At the SevenNet-0 (machine-learned potential) level, copper gallium oxide in P3m1, trigonal (remark: without LO-TO splitting) shows a top optical phonon of 563 cm-1. In experiments on CuGaO2 (rhombohedral delafossite, R-3m), the highest zone-centre phonon is 729 cm⁻¹ (Raman spectroscopy).

According to PBEsol, LiCu₄BiO₄ in C2, monoclinic (under biaxial strain of -1% in the (001) plane) has a longest distance from Li to its first shell of neighbours of 2.066 Å and a strain normal to the (001) plane of 0.887 %.

At the LDA level, Sr₃ZrHfTiO₉ in Amm2, orthorhombic (under biaxial strain of -1.5% in the (100) plane) shows an energy relative to the unstrained cell of 7.736 meV/atom and a mean in-plane stress, positive in tension of -6.321 GPa.

According to PET-OMAD-S (machine-learned potential), InScAl₂Sb₄ in Pmm2, orthorhombic has a volume of 31.8 Å³/atom.

According to PET-MAD-S 1.6+D3(BJ) (machine-learned potential), PbCaF₄ in R3̄m, rhombohedral has a volume of 15.3 Å³/atom.

According to PBEsol, SC16 gallium arsenide (remark: doubtful) has a density of 5.775 g/cm³. Measurements on GaAs (cubic, F-43m) find a density of 5307 kg/m³ (single crystal).

According to PBEsol, an ultrathin sheet of NbSeTe has a lattice constant a of 3.458 Å, a lattice constant b of 6.114 Å, a mean distance to the nearest neighbour of 2.638 Å, a height between the outermost atoms of 3.883 Å, a shortest distance from Nb to its first shell of neighbours of 2.564 Å and a longest distance from Nb to its first shell of neighbours of 2.808 Å.

According to PBEsol, B₃PAsSb in P3m1, trigonal has a calculated band gap of 0.40 eV.